## MoGeSi [I4mm], +2.4% biaxial strain in the (110) plane
DFT-PBE results
density of states within about 0.2 eV of the Fermi level: 0.165 states/eV per atom
mean Fermi velocity: 4.106 10⁵ m/s

## cubic LiPt₇ [Fm3̄m]
DFT (LDA) results
lattice constant a: 7.701 Å
density: 19.96 g/cm³
mean distance to the nearest neighbour: 2.723 Å
observed: a = 7.725 Å (diffraction)

## tetragonal AlCu [P4/mmm]
DFT-PBEsol results
volume: 13.1 Å³/atom
observed: AlCu (C2/m): volume 14.03 Å³/atom (diffraction)

## orthorhombic Ta₂VO₆ [Cmmm]
PET-OMat-S (machine-learned potential) results
bulk modulus: 183 GPa

## C54 TiSi2 [Fddd]
BLYP results
density of states within about 0.2 eV of the Fermi level: 0.387 states/eV per atom

## cubic Li₂AuSn [F4̄3m], -1.2% biaxial strain in the (111) plane
PBEsol+D3(BJ) results
density of states within about 0.2 eV of the Fermi level: 0.249 states/eV per atom
mean Fermi velocity: 10.56 10⁵ m/s

## NbPtS4 [C2/m], at 3 GPa
PBE+D3(BJ) results
theoretical band gap: 0.64 eV

## rock salt NaBr [Fm3̄m], at 1.5 GPa
LDA+SOC results
theoretical band gap: 3.85 eV
observed: NaBr (NaCl structure, Fm-3m) at ambient pressure: band gap 7.5 eV (approximate value)